HfSnTe3S [Pm]; PBE+D3(BJ); formation energy: -0.6 eV/atom
ordered SnS0.5Te0.5 [Cm]; DFT (PBEsol); formation energy: -0.4 eV/atom
Cd2ZnTe3 [Pm]; rSCAN (remark: doubtful: it includes the strain energy of another functional's geometry); formation energy: -0.5 eV/atom
ordered GeS0.2Se0.4Te0.4 [Cm]; MACE-MPA-0 (machine-learned potential); formation energy: -0.2 eV/atom
Ga4PN3 [P3m1]; DFT (PBE); formation energy: -0.2 eV/atom
InBiSb6Te12 [Pm]; PBE+D3(BJ); formation energy: -0.2 eV/atom
GeBiSbTe4 [R3m]; r2SCAN+rVV10 (remark: doubtful: it includes the strain energy of another functional's geometry); formation energy: -0.1 eV/atom
D024 TiPd3 [P63/mmc]; PET-OMat-S (machine-learned potential); formation energy: -0.7 eV/atom [expt.: formation enthalpy = -260 kJ/mol]